DFT results

DFT (PBEsol) run on ZrTaWN3 in P3m1, at 5 GPa finished: DOS within ~0.2 eV of E_F = 0.425 states/eV per atom
GW (G0W0 from PBE) run on wurtzite magnesium selenide in P6_3mc, hexagonal finished: calculated band gap = 3.98 eV; vs experiment: MgSe (zinc blende, F-43m): band gap 4.05 eV (300 K)
LDA+U run on BST50 in Fm-3m, cubic, -1.5% biaxial strain in the (001) plane finished: calculated minimum vertical band gap = 2.161 eV; vs experiment: BaSrTi2O6 (alloy, Pm-3m): smallest direct gap 3.96 eV (film, optical transmittance)
DFT (PBEsol) run on La4Y2O9 in C2/m, at 10 GPa finished: length of lattice vector a = 13.07 Å, cell length b = 3.772 Å, c-axis length = 8.659 Å, theoretical density = 6.950 g/cm³, average nearest-neighbor distance ⟨d_NN⟩ = 2.279 Å, shortest La nearest-neighbour distance = 2.293 Å
DFT (PBEsol) run on NbW3Si8 in Cmmm, orthorhombic, +2% uniaxial strain along [010], other dimensions held finished: calculated band gap = 0.00 eV
rev-vdW-DF2 run on ordered MnSe0.25Te0.75 in P4mm, tetragonal, +1% biaxial strain in the (001) plane finished: lattice strain Δd/d_0 of the (001) planes = -0.893 %
vdW-DF-C09 run on beta-LiAg in Pm-3m, cubic, -1% uniaxial strain along [110] finished: DOS within ~0.2 eV of E_F = 0.288 states/eV per atom, total energy per atom referenced to zero strain = 0.395 meV atom⁻¹, σ_uniaxial (tensile > 0) = -0.576 GPa
r2SCAN meta-GGA run on Cd4SnS3Te2 in I4mm, tetragonal, at 1.5 GPa finished: calculated band gap = 0.00 eV
DFT (PBE) run on In2AlAs2Sb in Imm2, orthorhombic, +1.5% shear strain between [010] and [001] finished: average nearest-neighbor distance ⟨d_NN⟩ = 2.628 Å, shortest Al nearest-neighbour distance = 2.548 Å, longest Al–neighbour distance in the first coordination sphere = 2.682 Å
DFT-LDA run on rock-salt indium nitride finished: bulk modulus B_0 = 190 GPa; vs experiment: bulk modulus 170 GPa
DFT (PBE) run on MnCd in Pm-3m finished: theoretical density = 7.831 g/cm³, average nearest-neighbor distance ⟨d_NN⟩ = 2.846 Å, length of lattice vector a = 3.286 Å, average Cd-site bond length (8 nearest neighbors) = 2.846 Å
MACE-MPA-0 (machine-learned potential) run on ordered CdS0.5Te0.5 in R3m, rhombohedral finished: bulk modulus B_0 = 40 GPa
DFT (PBEsol) run on NiCuAl in P3m1, trigonal finished: formation enthalpy = -0.23 eV/atom
PBE+D3(BJ) run on PbSnO2 in P4mm, tetragonal, +2% uniaxial strain along [001], other dimensions held finished: electron band mass = 0.28 m_0
r²SCAN+D3(BJ) run on wurtzite cadmium telluride in P6_3mc, hexagonal finished: calculated minimum vertical band gap = 1.300 eV; vs experiment: CdTe (P63mc): band gap 1.47 eV (film, UV-Vis absorption)
DFT (PBEsol) run on ordered GaP0.2As0.8 in R3m, rhombohedral, +1% biaxial strain in the (0001) plane finished: electron band mass = 0.04 m_0
MACE-MPA-0 (machine-learned potential) run on In4PAs2Sb in Cm, -1.5% biaxial strain in the (001) plane finished: total energy per atom referenced to zero strain = 2.935 meV atom⁻¹, average in-plane stress (σ_xx + σ_yy)/2 (tensile > 0) = -1.040 GPa
PET-MAD-S 1.6+D3(BJ) (machine-learned potential) run on YSc2InN4 in P2/m, monoclinic finished: bulk modulus B_0 = 180 GPa
PBE+D3(BJ) run on V2WMoS8 in Pmm2, orthorhombic finished: formation enthalpy = -0.97 eV/atom
DFT (PBE) run on B2 AuMg in Pm-3m, +3.6% uniaxial strain along [001], other dimensions held finished: average nearest-neighbor distance ⟨d_NN⟩ = 2.895 Å, shortest Au nearest-neighbour distance = 2.895 Å, longest Au–neighbour distance in the first coordination sphere = 2.895 Å
rev-vdW-DF2 run on ordered Sn0.25Ge0.75Br2 in P-6m2, hexagonal, -1.5% biaxial strain in the (0001) plane finished: lattice strain Δd/d_0 of the (0001) planes = 0.331 %
GFN1-xTB (tight binding) run on CoPtNi2Si4 in Pm, monoclinic (remark: doubtful: it relaxed to a cell whose proportions differ from the given one's by over 8%) finished: arithmetic mean of the Voigt and Reuss shear moduli = 46.17 GPa, aggregate Young's modulus Y (VRH) = 123.2 GPa, Poisson's ratio from the Hill-averaged bulk and shear moduli = 0.334, longitudinal sound velocity v_l (polycrystalline) = 5.080 km/s, transverse sound velocity v_t of the polycrystalline aggregate = 2.535 km/s, Debye temperature from elastic constants = 351.5 K
DFT (PBE) run on InGa2Sb3 in P6_3mc, hexagonal finished: arithmetic mean of the Voigt and Reuss shear moduli = 23.03 GPa, aggregate Young's modulus Y (VRH) = 58.20 GPa, c11 = 72.84 GPa, c12 = 27.72 GPa, c13 = 19.80 GPa, c33 = 89.31 GPa
r2SCAN meta-GGA run on ZrSiC2 in P63mc, -2.25% uniaxial strain along [0001] (remark: without LO-TO splitting) finished: maximum zone-center phonon frequency (no LO-TO splitting) = 849 cm^-1